Simulation summary

In the lab, LiO (P63/mmc) shows an optical gap of 3.0 eV (powder, 295 K, UV/Vis diffuse reflectance). We ran HSE06 on hexagonal LiO (P63/mmc) and found that its calculated widest band gap in the vicinity of the Fermi level is 4.681 eV and its calculated highest occupied to lowest unoccupied eigenvalue gap is 4.681 eV.
When rhombohedral VBaS$_2$O$_8$ (R$\bar{3}$, #148) is calculated with r2SCAN+D3(BJ), the calculated widest band gap in the vicinity of the Fermi level is 3.006 eV and the calculated highest occupied to lowest unoccupied eigenvalue gap is 3.006 eV.
We ran PBE0 on trigonal Al$_4$AsSb$_3$ (P3m1, #156) and found that its calculated widest band gap in the vicinity of the Fermi level is 1.735 eV and its calculated highest occupied to lowest unoccupied eigenvalue gap is 1.735 eV.
We ran r2SCAN+rVV10 on triclinic In$_5$Cu$_{10}$B$_5$Se$_{18}$Br$_2$ (P1, #1) (far pair) and found that its calculated widest band gap in the vicinity of the Fermi level is 0.793 eV and its calculated highest occupied to lowest unoccupied eigenvalue gap is 0.793 eV.
We ran r²SCAN on a neutral N interstitial in Sc4In3AlN8 (Pm) (32-atom cell) and found that its calculated widest band gap in the vicinity of the Fermi level is 0.566 eV and its calculated highest occupied to lowest unoccupied eigenvalue gap is 0.000 eV.
When a neutral oxygen vacancy (site 2 of 8) in monoclinic Sn$_4$CaSr$_3$O$_{12}$ (Pm, #6) (40-atom cell) is calculated with HSE06, the calculated widest band gap in the vicinity of the Fermi level is 1.840 eV and the calculated highest occupied to lowest unoccupied eigenvalue gap is 1.840 eV.
We ran HISS on tetragonal Zn$_2$CdPbSe$_4$ (I$\bar{4}$, #82) and found that its calculated widest band gap in the vicinity of the Fermi level is 1.828 eV and its calculated highest occupied to lowest unoccupied eigenvalue gap is 1.828 eV.
When C substituting for N (next to 3 B) in AlB4N5 (Imm2) (1 in 25) is calculated with r²SCAN, the calculated widest band gap in the vicinity of the Fermi level is 2.888 eV and the calculated highest occupied to lowest unoccupied eigenvalue gap is 0.682 eV.
We ran HSE06 on neutral antisite mercury on the tellurium sublattice (next to 1 Cd and 3 Hg) in trigonal HgCdSeTe (P3m1, #156) (32-atom cell) and found that its calculated widest band gap in the vicinity of the Fermi level is 0.259 eV and its calculated highest occupied to lowest unoccupied eigenvalue gap is 0.259 eV.
We ran HSE06 on monoclinic Ga$_2$Ag$_2$SSe$_3$ (C2, #5) and found that its calculated widest band gap in the vicinity of the Fermi level is 1.664 eV and its calculated highest occupied to lowest unoccupied eigenvalue gap is 1.664 eV.
We ran PBEsol on Ti substituting for Sc in ScTaCo2Bi2 (Pmn21) (1 in 4) and found that its calculated widest band gap in the vicinity of the Fermi level is 0.849 eV and its calculated highest occupied to lowest unoccupied eigenvalue gap is 0.000 eV.
When a neutral F interstitial in MgCrF6 (P312) (24-atom cell) is calculated with r2SCAN+rVV10, the calculated widest band gap in the vicinity of the Fermi level is 0.911 eV and the calculated highest occupied to lowest unoccupied eigenvalue gap is 0.564 eV.